At the PBEsol+D3(BJ) level, Cl_Se in In2SeS in No. 160 (x_Cl = 14.3%) shows a calculated largest spacing between adjacent energy levels near the Fermi level of 0.413 eV and a calculated HOMO-LUMO gap of 0.000 eV.
At the PBEsol level, the (010) surface of AuCuIn8 in C222 (17.9 Å film) shows a mean nearest-neighbor separation of 2.729 Å, a film thickness (nucleus to nucleus) of 14.90 Å and a minimum interatomic distance of 2.710 Å.
According to PBEsol, neutral Zn_i in MgZn2O3 in No. 156 (36-atom host supercell) has a maximum atomic displacement in the host lattice of 1.301 Å.
According to SCAN, MgZnSc4Se8 in No. 216 (remark: doubtful: it includes the strain energy of another functional's geometry) has a ΔE_mix vs. I41/amd MgSc2Se4 and I41/amd ZnSc2Se4 of 1.981 meV per atom.
At the rev-vdW-DF2 level, a sheet of ZnPS3 in C2/m (2 layers) shows a calculated band gap of 2.04 eV. When ZnPS3 (C2/m) is measured, the optical gap is 3.3 eV (taking the gap as direct, at room temperature, from a Tauc plot of absorption, on a single crystal).
According to PET-MAD-S 1.6 (machine-learned potential), neutral Vac_P in Ta2AsP in No. 44 (pure-element reservoirs, 36-atom supercell) has an E_f of 4.45 eV.
At the HSE06 level, the SiGe (010) surface in No. 44 (d_slab = 19.4 Å, hydrogen termination) shows an electron affinity (EA) of 3.68 eV.
At the PBE level, the Ni3Al4 (001) surface in No. 12 (film 9.1 angstroms in thickness) shows an electron work function of 4.44 eV.
According to r2SCAN, a film with its surfaces parallel to the (110) planes of MoNiSi (slab thickness of about 10 Å, indexed in the ordered cell, Mo atoms nearest the surface replaced with Cr) has an electron work function of 4.61 eV.
At the PBE+D3 level, CsRb3H4 in No. 221 shows a bulk elastic modulus of 10 GPa.
At the PBE+D3(BJ) level, BiSb3Se3Te3 in No. 8 shows a formation energy from the elements of -0.21 eV per atom.
According to HSE06@PBE, the (110) surface of GeSiO4 in I41md (6.5 Å film) has a calculated band gap of 4.62 eV.
According to PBE, the (010) surface of PtNiSi2 in Pmn21 (10.8 Å film) has an electron work function of 4.86 eV.
According to revPBE, Y2AlSnSi2 in No. 12 (remark: without LO-TO splitting) has a highest phonon wavenumber at q = 0 (without LO–TO splitting) of 295 cm-1.
At the PBEsol level, Si_Bi (site 2 of 2) in Bi2VAsO8 in No. 5 (1-in-4 replacement) shows a calculated largest spacing between adjacent energy levels near the Fermi level of 1.359 eV and a calculated HOMO-LUMO gap of 0.000 eV.
At the LDA level, FeCo2Ni3 in No. 12 shows a DOS within ~0.2 eV of EF of 1.149 states/eV per atom, a spin polarization around the Fermi energy of -65.80 % and a maximum atom-resolved spin moment of 2.443 μB.
According to PBEsol, thallium tetrafluoroaluminate in No. 123 has an atomic volume of 14.0 Å3/atom. As measured, it has a volume of 13.87 Å³/atom (diffraction).
According to r2SCAN, a film with its surfaces parallel to the (111) planes of tantalum metal (with a thickness of about 10 Å) has a calculated band gap of 0.00 eV.
At the MACE-MPA-0+D3(BJ) (machine-learned potential) level, Mg2CdZnO4 in R3m shows a lowest zone-center optical phonon frequency (negative if imaginary) of 95.77 cm-1.
According to PBE, an isolated sheet of WMoTe4 (at an in-plane biaxial strain of +0.8%) has a lattice parameter a of 3.576 Å, a b-axis length of 6.195 Å and a thickness between the outermost atoms of 3.608 Å.
At the PBEsol level, Ge_Sn in A15 Zr3Sn (x_Ge = 25%) shows a DOS within ~0.4 eV of EF of 1.204 states/eV per atom.
According to LDA, tungsten disulphide in No. 194 has a harmonic mean of the directional hole effective masses of 0.630 m_e. When WS2 (single-layer 2H, P63/mmc) is measured, the hole mass is 0.45 m_e (monolayer, doped, 85 K, ARPES).
At the RPBE level, the ScVC2 (11-20) surface in No. 166 (film 6.1 angstroms in thickness) shows a DOS within ~0.2 eV of EF of 0.244 states/eV per atom.
According to PBEsol, Al_Si in NbSiC2 in No. 160 (x_Al = 25%) has a DOS within ~0.4 eV of EF of 0.354 states/eV per atom.
According to PBE+D3(BJ), a sheet of ZrTe2 in P-3m1 (2 layers) has a mean nearest-neighbor separation of 2.892 Å, a thickness between the outermost atoms of 10.26 Å and an average spacing between neighboring layers of 6.596 Å.
At the PBEsol level, the bismuth antimonide (11-20) surface in No. 160 (film 11.1 angstroms in thickness) shows an electron affinity (EA) of 4.33 eV.
According to vdW-DF-cx, the delafossite copper indium oxide (11-20) surface in No. 166 (film 6.7 angstroms in thickness) has an E_vac − E_VBM of 4.80 eV.
At the PBE0@PBE level, NaLiGe2Si2N6 in No. 8 shows a calculated band gap of 5.46 eV.
According to PBE, the wurtzite gallium(III) arsenide (10-10) surface (film 3.5 angstroms in thickness) (remark: doubtful: it includes the strain energy of another functional's geometry) has a surface energy σ of 0.39 J/m2. Experiment gives GaAs (F-43m) a surface energy of 0.73 J/m² (single crystal, (110) face, indentation bend fracture).
According to MS2, InAl3C3 in P-6m2 (remark: doubtful: it includes the strain energy of another functional's geometry) has a formation energy from the elements of 0.27 eV per atom.
At the AM05 level, TaV2B6 in R-3m shows a DOS within ~0.4 eV of EF of 0.434 states/eV per atom.
At the PBEsol level, praseodymium in No. 194 shows a magnetization M of 2.04 μ_B/atom.